Computed values

* cubic Mn<sub>2</sub>GaO<sub>4</sub> (space group Fd-3m, #227): PBE+U average volume per atom 11.4 Å3/atom
* bcc iron (space group Im-3m, #229), -1.2% [001] uniaxial strain: PBEsol average volume per atom 10.8 Å3/atom [measured: unstrained Fe (Im-3m): volume 11.70 Å³/atom (8 K, diffraction)]
* hexagonal zirconium carbide (ZrC) (space group P6<sub>3</sub>/mmc, #194), relaxed from P63/mmc: PBE average volume per atom 13.0 Å3/atom [measured: ZrC (Fm-3m): volume 12.98 Å³/atom (298 K, diffraction)]
* β-tungsten monoboride, -1.5% [001] uniaxial strain: PBE average volume per atom 10.5 Å3/atom [measured: unstrained WB (I41/amd): volume 10.27 Å³/atom (diffraction)]
* orthorhombic LuAgSe<sub>2</sub> (space group P2<sub>1</sub>2<sub>1</sub>2<sub>1</sub>, #19), -1.2% [100] uniaxial strain: PBEsol average volume per atom 22.8 Å3/atom
* rhombohedral Na<sub>3</sub>H<sub>6</sub>TaO<sub>7</sub> (space group R3, #146): PBE average volume per atom 10.4 Å3/atom
* FeAlO3 (space group R32), at 6 GPa: rigid-ion Morse (force field) average volume per atom 8.7 Å3/atom [measured: FeAlO3 (Pna21) at ambient pressure: volume 9.82 Å³/atom (30 K, diffraction)]
* tetragonal MgAlCH (space group P4/mmm, #123), +1.5% [110] uniaxial strain: PBE+D3 average volume per atom 9.9 Å3/atom
* hexagonal Sr<sub>3</sub>GaPO<sub>7</sub> (space group P6<sub>3</sub>mc, #186): PBE average volume per atom 16.6 Å3/atom
* cubic NbW<sub>2</sub>Al (space group Fm-3m, #225): SevenNet-l3i5 (machine-learned potential) average volume per atom 16.3 Å3/atom
* orthorhombic ordered Si<sub>0.5</sub>Ge<sub>0.5</sub> (space group Pmna, #53), -1% (001) biaxial strain: Tersoff (force field) average volume per atom 21.0 Å3/atom
* cubic nickel disilicide (NiSi<sub>2</sub>) (space group Fm-3m, #225), -1% [001] uniaxial strain: r²SCAN average volume per atom 13.0 Å3/atom [measured: unstrained NiSi2 (Fm-3m): volume 13.17 Å³/atom (diffraction)]
* orthorhombic Ti<sub>2</sub>S<sub>3</sub>O (space group Amm2, #38), +1.6% [010] uniaxial strain: LDA average volume per atom 15.9 Å3/atom
* tetragonal CuAsSe<sub>2</sub> (space group I-42d, #122): AM05 average volume per atom 25.1 Å3/atom
* triclinic sodium manganese dioxide (NaMnO<sub>2</sub>) (space group P-1, #2): PET-OMat-S (machine-learned potential) average volume per atom 11.3 Å3/atom [measured: NaMnO2 (C2/m): volume 10.70 Å³/atom (diffraction)]
* vacancy-ordered double perovskite cesium tin(IV) iodide: PBEsol average volume per atom 42.8 Å3/atom [measured: volume 43.67 Å³/atom (293 K, diffraction)]
* LiAlNb2O6 (space group Pmm2): MACE-MPA-0 (machine-learned potential) average volume per atom 12.2 Å3/atom
* Ga6PAs5 (space group P3m1): GFN1-xTB (tight binding) average volume per atom 23.8 Å3/atom
* cesium silver antimony chloride double perovskite (space group Fm-3m, #225): CHGNet 0.3.0 (machine-learned potential) average volume per atom 31.8 Å3/atom [measured: volume 30.32 Å³/atom (213 K, diffraction)]
* trigonal ordered In<sub>1.5</sub>Al<sub>1.5</sub>NAs<sub>2</sub> (space group P3m1, #156), at p = 0.5 GPa: PBEsol average volume per atom 20.7 Å3/atom
* tetragonal Na<sub>2</sub>Hg (space group I4/mcm, #140): revPBE average volume per atom 29.0 Å3/atom
* tetragonal TlScF<sub>4</sub> (space group P4/mmm, #123), +2% [001] uniaxial strain: LDA average volume per atom 16.8 Å3/atom
* TiHf2NbO8 (space group P2), +1.5% uniaxial strain along [010]: MACE-MPA-0 (machine-learned potential) average volume per atom 13.5 Å3/atom
* ST12 silicon: PBE average volume per atom 18.4 Å3/atom [measured: Si (Fd-3m): volume 20.02 Å³/atom (298 K, diffraction)]
* Sc2InAl2N5 (space group Immm): PBEsol average volume per atom 10.5 Å3/atom
* trigonal In<sub>3</sub>Al<sub>3</sub>N<sub>5</sub>P (space group P3m1, #156): PET-OMAD-S (machine-learned potential) average volume per atom 14.0 Å3/atom
* trigonal ordered In<sub>0.5</sub>Ga<sub>0.5</sub>N (space group P3m1, #156), -1.5% (11-20) biaxial strain: PET-OMAD-S (machine-learned potential) average volume per atom 13.2 Å3/atom
* tetragonal GeSb<sub>2</sub>Se<sub>4</sub> (space group I-4m2, #119), at p = 0.5 GPa: LDA average volume per atom 24.8 Å3/atom
* orthorhombic LuScInN<sub>3</sub> (space group Imm2, #44): PBE average volume per atom 12.8 Å3/atom
* Li6SbBi (space group R-3m), -0.5% biaxial strain in the (0001) plane: SCAN average volume per atom 17.8 Å3/atom
* orthorhombic HfWO<sub>5</sub> (space group Amm2, #38): PET-OMAD-S (machine-learned potential) average volume per atom 14.0 Å3/atom
* orthorhombic ReMo3S8 (space group Pmm2): PBE+D3(BJ) average volume per atom 17.2 Å3/atom